1. monoclinic RbCuS2H2 [C2, No. 5]: DFT (r2SCAN) average volume per atom 23.0 Å³ per atom
2. cubic Al6Mg4S13 [I-43m, No. 217]: DFT (r2SCAN) average volume per atom 24.5 Å³ per atom
3. trigonal ZnCd2TeSe2 [P3m1, No. 156]: r2SCAN+rVV10 average volume per atom 28.3 Å³ per atom
4. trigonal CoNiCu2Te8 [P-3m1, No. 164]: r2SCAN+rVV10 average volume per atom 22.7 Å³ per atom
5. orthorhombic HfAs2 [Pnma, No. 62]: DFT (r2SCAN) average volume per atom 18.8 Å³ per atom
6. cubic CrCuK2F6 [Fm-3m, No. 225]: hybrid DFT (HSE06) average volume per atom 14.2 Å³ per atom
7. rhombohedral TiAlN2 [R-3m, No. 166]: DFT (r2SCAN) average volume per atom 8.9 Å³ per atom
8. LuPd2Sn [Fm-3m]: DFT (r2SCAN) average volume per atom 18.5 Å³ per atom; vs experimental value: volume = 18.34 Å³/atom (diffraction)
9. Er3O3SeCl [P4/nmm]: vdW-DF-cx average volume per atom 16.5 Å³ per atom
10. orthorhombic CrVB3 [Cmcm, No. 63]: DFT (r2SCAN) average volume per atom 8.2 Å³ per atom
11. monoclinic Zn2Pt6Ni [C2/m, No. 12]: DFT (r2SCAN) average volume per atom 14.4 Å³ per atom
12. orthorhombic CoAc2 [Pnma, No. 62]: DFT (r2SCAN) average volume per atom 31.5 Å³ per atom